| formula | symmetry | system | measured | method | remark | result |
|---|---|---|---|---|---|---|
| hexagonal YTa4Fe8 | P6/mmm | - | - | r²SCAN | the magnetic order is undecided | maximum magnetic moment on an individual atom 2.75 μ_B; magnetization 0.00 T; unsigned degree of spin polarisation at E_F 0.0 %; FM stabilisation energy against the most favourable competing order -3 meV per magnetic atom |
| tetragonal ZnAl2S4 | I-4 | - | ZnAl2S4 (Fd-3m): band gap = 3.5 eV (single crystal, 300 K, optical absorption edge) | DD-r²SCANH with spin-orbit coupling | - | theoretical E_gap 4.98 eV |
| cubic Y6Co6Ni16Al | Fm-3m | double counting: fixed, kelvin: 600 | - | PBEsol+DMFT at 600 K with a fixed double counting, paramagnetic | - | gap in the paramagnetic DMFT spectral function 0.0 eV; DMFT quasiparticle mass enhancement m*/m_b 2.0; DMFT electronic specific heat coefficient per formula unit 114.8 mJ/(mol K²); largest long-time local moment (z component, paramagnetic DMFT) 0.9 μ_B; largest instantaneous local magnetic moment along one axis from DMFT 1.60 μ_B |
| Fe5V3O12 | P21 | - | - | r²SCAN+U | - | mass density 4.86 g/cc |